First-principles data

MACE-MPA-0 (machine-learned potential) predicts that the Sc-Mn-Sn compound Sc₃Mn₃Sn₂ (P6̄m2) has a volume of 19 Å3/atom. BLYP gives the Co-Ni-Sn compound CoNiSn₂ (Pnnm) a volume of 18 Å3/atom. r²SCAN predicts that NbWO₅ (niobium tungsten oxide) (I4mm) (at a pressure of 8 GPa) has a density of states N(E) averaged over approximately EF ± 0.2 eV of 0.256 states/eV per atom. WC predicts that SrSe₂ (strontium selenide) (I4/mmm) has a calculated E_gap of 0.3 eV. CHGNet 0.3.0 (machine-learned potential) gives Cs₂PbSe₃ (cesium lead selenide) (C2/m) (at a pressure of 1.5 GPa) a volume of 36 Å3/atom. LDA gives InAlPSb (Pmm2) a S-wave velocity of the polycrystalline material of 2.614 km s⁻¹ and a Debye temperature ΘD from the average sound velocity of 291.6 K. MACE-MPA-0+D3(BJ) (machine-learned potential) predicts that YLuTa₂O₈ (yttrium lutetium tantalum oxide) (P2) (biaxially strained by +1.2% in the (010) plane) has an E_strained − E_unstrained of 3.394 meV atom⁻¹ and a mean in-plane stress σ∥ (positive = tensile) of 3.677 GPa. EAM (force field) predicts that the W-Ag compound W₃Ag (P2/m) (biaxially strained by +1% in the (001) plane) has an E_strained − E_unstrained of 4.481 meV atom⁻¹ and a mean in-plane stress σ∥ (positive = tensile) of 4.295 GPa. PBEsol predicts that AlTaC₂ (aluminum tantalum carbide) (P6₃mc) (remark: without LO-TO splitting) has a maximum zone-center phonon frequency (no LO-TO splitting) of 800 cm^-1. PBEsol gives beta-trisilicon tetranitride (P6₃/m) (biaxially strained by +2.25% in the (112̄0) plane) a lattice parameter c of 2.977 Å, a mass density of 3.090 g cm⁻³, a mean nearest-neighbour distance of 1.747 Å, a shortest Si nearest-neighbour distance of 1.741 Å, a longest Si bond length in the first coordination shell of 1.771 Å and a lattice strain Δd/d0 of the (112̄0) planes of -1.666 %. In experiments on unstrained Si3N4 (β, P63/m), a = 7.59, c = 2.9 Å and the density is 3.1 g/cm³ (ceramic, hot-pressed). PET-OMat-S (machine-learned potential) gives SrZrAl8 (C2/m) a volume of 20 Å3/atom. MS2 gives IrPdGe (iridium palladium germanide) (P4/nmm) a density of states N(E) averaged over approximately EF ± 0.2 eV of 0.640 states/eV per atom. PBE+D3(BJ) predicts that Sn₃PtSe₈ (tin platinum selenide) (P1̄) (with the lattice vectors of Sn₃PtS₈) has a mean nearest-neighbour distance of 2.591 Å and an average distance from the Se site to its 3 nearest neighbors of 2.624 Å. r²SCAN predicts that the Nb-Ir compound NbIr (Pmma) has a mass density of 14.82 g cm⁻³, a mean nearest-neighbour distance of 2.763 Å, a unit cell dimension a of 4.610 Å, a cell length b of 2.829 Å, a lattice parameter c of 4.898 Å and an average distance from the Ir site to its 12 nearest neighbors of 2.827 Å. Experiment gives NbIr (L1_0, P4/mmm) a density of 15.2 g/cm³. PBE gives PdNi₃Si₄ (palladium nickel silicide) (Pm) (biaxially strained by +2.25% in the (100) plane) a density of states N(E) averaged over approximately EF ± 0.2 eV of 0.324 states/eV per atom, an E_strained − E_unstrained of 10.69 meV atom⁻¹ and a mean in-plane stress σ∥ (positive = tensile) of 5.574 GPa. MACE-MPA-0 (machine-learned potential) predicts that Cs₂LiVS₄ (cesium lithium vanadium sulfide) (Fddd) ([010] axis strained uniaxially by -1.2%) has a volume of 33 Å3/atom. Measurements on unstrained Cs2LiVS4 (Fddd) find a volume of 29.98 Å³/atom (diffraction). AM05 gives Ba₂MgBr₆ (barium magnesium bromide) (P3̄m1) a calculated lowest direct bandgap of 3.316 eV. PET-MAD-S 1.6 (machine-learned potential) gives YAl₃In₂N₆ (yttrium aluminum indium nitride) (P3m1) an isotropic shear modulus μ (Hill approximation) of 124.9 GPa, an E_Hill of 313.0 GPa, a stiffness matrix element C11 of 396.8 GPa, a stiffness matrix element C12 of 152.4 GPa, a stiffness matrix element C13 of 80.80 GPa and a stiffness matrix element C33 of 476.5 GPa. PET-MAD-S 1.6 (machine-learned potential) predicts that ZrSiO₄ (zirconium(IV) silicate) (F4̄3m) has a volume of 23 Å3/atom. Experimentally, ZrSiO4 (I41/amd) has a volume of 10.93 Å³/atom (diffraction). PBE gives PtPdSi (F-43m) an incompressibility of 184 GPa. HSE06@PBE predicts that 2H-tungsten(IV) selenide (biaxially strained by -2.25% in the (0001) plane) has a calculated lowest direct bandgap of 2.246 eV. In the lab, unstrained WSe2 (2H, P63/mmc) shows a smallest direct gap of 1.78 eV (single crystal, 117 K, A exciton series limit, n = 2 to 5, thickness above 200 nm, exciton absorption series). MACE-MPA-0 (machine-learned potential) gives the Mn-Fe-Ni compound MnFeNi₆ (P4/mmm) (remark: without LO-TO splitting) a maximum zone-center phonon frequency (no LO-TO splitting) of 265 cm^-1. PW91 predicts that Co (cobalt metal) (Fm3̄m) (biaxially strained by -2.4% in the (001) plane) has a net spin moment of 1.7 μB/atom. In experiments on unstrained Co (close-packed cubic, Fm-3m), the saturation moment per atom is 1.7 μB. rev-vdW-DF2 gives Mn₂Sb₂Te₅ (P3̄m1) (+1.5% shear, axes [11̄00] and [0001]) a net spin moment of 1.1 μB/atom.